DFT results

Calculations on γ′-Fe3NiN with DFT (r2SCAN) yield a Fermi-level density of states of 0.703 states/eV per atom, a spin polarisation of the electronic states near the Fermi level of -71.51 % and a highest spin moment of any atom of 2.669 μB.

With DFT-PBE, we obtain for monoclinic InSc3O6 (indium scandium oxide) (Pm) (pressurized to 4 GPa) a m_e* of 0.53 m_e.

With DFT (r2SCAN), we obtain for an ultrathin sheet of Ti2SSe3 (uniaxial strain of +1.5% in the sheet plane, transverse to the shortest primitive vector) (remark: doubtful) a mean density of states in a window of roughly ±0.2 eV centred on E_F of 0.182 states/eV per atom.

With DFT-PBEsol, we obtain for orthorhombic TlGaTi2S6 (thallium gallium titanium sulfide) (Pmm2) (-1.6% biaxial strain parallel to (001)) a hole conductivity effective mass (directional harmonic mean) of 0.687 m_e.

With MACE-MPA-0 (machine-learned potential), we obtain for tetragonal CdMg3O4 (cadmium magnesium oxide) (P-4m2) a VRH shear modulus G of 37.64 GPa, a VRH-averaged elastic modulus E of 100.4 GPa, a c11 of 169.2 GPa, a c12 of 43.99 GPa, a c13 of 89.35 GPa and a c33 of 126.3 GPa.

With r²SCAN+D3(BJ), we obtain for TiMoS4 (P-6m2) (remark: doubtful) a mean density of states in a window of roughly ±0.2 eV centred on E_F of 0.145 states/eV per atom.

Calculations on tetragonal intermetallic Ti2WAl9 (P4/mmm) with EAM (force field) yield a mean atomic volume of 16.8 A^3/atom.

Calculations on trigonal W2MoO9 (tungsten molybdenum oxide) (P-3m1) (ε = +1.6% along [0001], all other strain components zero) with DFT-PBE (remark: doubtful: the gap is so narrow that the bands may be inverted) yield a m_e* of 0.21 m_e.

With rSCAN, we obtain for a sheet of SnO2 (+2% uniaxial strain in its plane, at right angles to a shortest lattice vector, other dimensions held) (remark: doubtful) a hole conductivity effective mass (directional harmonic mean) of 3.495 m_e.

Calculations on hexagonal CdZn2O3 (cadmium zinc oxide) (P63mc) with PET-OMAD-S (machine-learned potential) yield a softest optical mode frequency at q = 0 (negative if unstable) of 29.72 cm⁻¹.

Calculations on Mo6PbSe4S4 (P-1) with DFT-PBE yield an E_form of -0.61 eV per atom.

With MACE-MPA-0 (machine-learned potential), we obtain for L12 NbZn3 (Pm-3m) a mean atomic volume of 15.3 A^3/atom. Measurements on it find a volume of 15.22 Å³/atom (diffraction).

With DFT-PBE, we obtain for tetragonal SrRuO3 (I4/mcm) (under uniaxial strain of +2% in the [001] direction) a mean atomic volume of 12.5 A^3/atom. Measurements on unstrained SrRuO3 (Pnma) find a volume of 12.08 Å³/atom (diffraction).

Calculations on tetragonal intermetallic Fe6PtNi (P4/mmm) with DFT-PBEsol yield a length of lattice vector a of 3.894 angstrom, a unit cell dimension c of 6.213 angstrom, a theoretical density of 10.38 g cm⁻³, an average nearest-neighbor distance of 2.466 angstrom, a minimum first-shell distance around Fe of 2.441 angstrom and a longest Fe–neighbour distance in the first coordination sphere of 3.107 angstrom.

Calculations on Sr2SbVO6 (Pm) (-1% uniaxial strain along [100]) with DFT-PBE yield a mean atomic volume of 16.3 A^3/atom.

Calculations on WMo2 (Fmmm) (+1.5% biaxial strain in the (001) plane) with SevenNet-l3i5 (machine-learned potential) yield an E_strain of 5.337 meV atom⁻¹ and a direction-averaged in-plane stress σ_ip (positive for tension) of 3.495 GPa.